Computed values

Q: What does DFT-PBEsol give for Ba2AlTaO6 (P4/mmm) (-1% biaxial strain in the (100) plane)?
A: The lattice constant c is 7.917 Å, the density is 7.623 g/cm³, the mean distance to the nearest neighbour is 2.119 Å, the shortest distance from Ta to its first shell of neighbours is 1.964 Å, the longest distance from Ta to its first shell of neighbours is 2.011 Å and the strain normal to the (100) plane is 0.647 %.

Task: estimate the DFT-PBEsol result for a 2D form of VSn2S6 (+1% biaxial strain in its plane) (remark: doubtful).
Answer: density of states within about 0.2 eV of the Fermi level 0.395 states/eV per atom

Q: What does SevenNet-0 (machine-learned potential) give for Ni2BiSb (P-6m2)?
A: The lowest optical phonon at the zone centre (negative if imaginary) is 81.54 cm⁻¹.

Task: estimate the PBE+D3(BJ) result for InTaCl8 (P2) (remark: doubtful).
Answer: mean electron effective mass 2.19 electron masses

Task: estimate the DFT-PBE result for ZrHf3O8 (P2/m).
Answer: volume 12.9 Å³ per atom

Q: What does DFT (LDA) give for HfSnSi2O8 (I-4m2)?
A: The calculated smallest direct gap is 2.842 eV.

Task: estimate the DFT-PBEsol result for ordered AlAs0.5Sb0.5 (P-4m2).
Answer: lattice constant a 4.183 Å, lattice constant c 5.917 Å, density 4.020 g/cm³ and mean distance to the nearest neighbour 2.531 Å

Task: estimate the AM05 result for HfZrN2 (P-6m2) (remark: doubtful).
Answer: mean Fermi velocity 4.670 10⁵ m/s

Task: estimate the DFT (LDA) result for Ag2Cu3 (R-3m) (+3.38% shear strain between [1-100] and [0001]).
Answer: density of states within about 0.2 eV of the Fermi level 0.289 states/eV per atom

Task: estimate the DFT-r2SCAN result for a 2D form of ordered W0.5Mo0.5Te2 (+1% uniaxial strain along a shortest lattice vector) (remark: doubtful: the gap is so narrow that the bands may be crossed or inverted).
Answer: calculated smallest direct gap 0.121 eV

Task: estimate the r²SCAN+D3(BJ) result for α-Bi2SeO5 (Aem2).
Answer: hole mass (harmonic mean over directions) 1.859 m_e

Task: estimate the DFT-PBEsol result for SnPb2SeTe2 (P-3m1) (+1.2% uniaxial strain along [11-20]) (remark: doubtful: the gap is so narrow that the bands may be crossed or inverted).
Answer: calculated band gap 0.14 eV

Experimentally, WMoSe4 (alloy, P63/mmc) has a smallest direct gap of 1.6 eV (80 K, reflectance).
Q: What does DFT-PBE give for WMoSe4 (P-3m1)?
A: The calculated smallest direct gap is 1.322 eV.

Task: estimate the DFT-PBE result for MgSbF5 (P2_1/c) (+0.8% biaxial strain in the (010) plane).
Answer: lattice constant a 5.688 Å, lattice constant b 10.11 Å, lattice constant c 8.188 Å, density 3.923 g/cm³, mean distance to the nearest neighbour 2.008 Å and shortest distance from Sb to its first shell of neighbours 2.027 Å

Experiment gives GeS2 (I-42d) a volume of 22.88 Å³/atom (diffraction).
Q: What does DFT-PBE give for GeS2 (germanium disulfide) (I-42d)?
A: The volume is 25.4 Å³ per atom.

Task: estimate the revPBE result for PbSi3C2Ge2 (Cmm2) (-1% uniaxial strain along [001]).
Answer: calculated band gap 0.00 eV